Compound  Symmetry  Theory  Remark  Volume [Å³/atom]  experimental value
Bi2Te3-type In2Te3  R-3m  PBE+D3(BJ)  -  30.0  In2Te3 (F-43m): volume 35.18 Å³/atom (diffraction)
Mg3ZnCd2S3Se3  Cm  PET-MAD-S 1.6 (machine-learned potential)  -  24.6  -
CaPbTi2O6  Pmm2  MACE-MPA-0 (machine-learned potential)  doubtful: it relaxed to a cell whose proportions differ from the given one's by over 8%  13.8  -
monoclinic Ga2S3  Cc  DFT-PBE  -  22.9  volume 21.34 Å³/atom (294 K, diffraction)
YAl3N4  I4/mmm  MACE-MPA-0+D3(BJ) (machine-learned potential)  -  10.2  -
BiSbSe2Te  R3m  r2SCAN+D3(BJ)  -  29.8  -
MoIrCuAl6  I4mm  DFT-r2SCAN  -  17.0  -
ordered Ga0.5Al0.5P  P-4m2  DFT-PBEsol  -  20.3  -
CoNiGeSi  P21  SevenNet-l3i5 (machine-learned potential)  -  11.9  -
YSc2InN4  I-4m2  DFT-PBEsol  -  12.3  -
Co2CuAg  Pmm2  EAM (force field)  -  13.0  -
Na2LiSb  P63mc  MACE-MPA-0+D3(BJ) (machine-learned potential)  -  23.5  -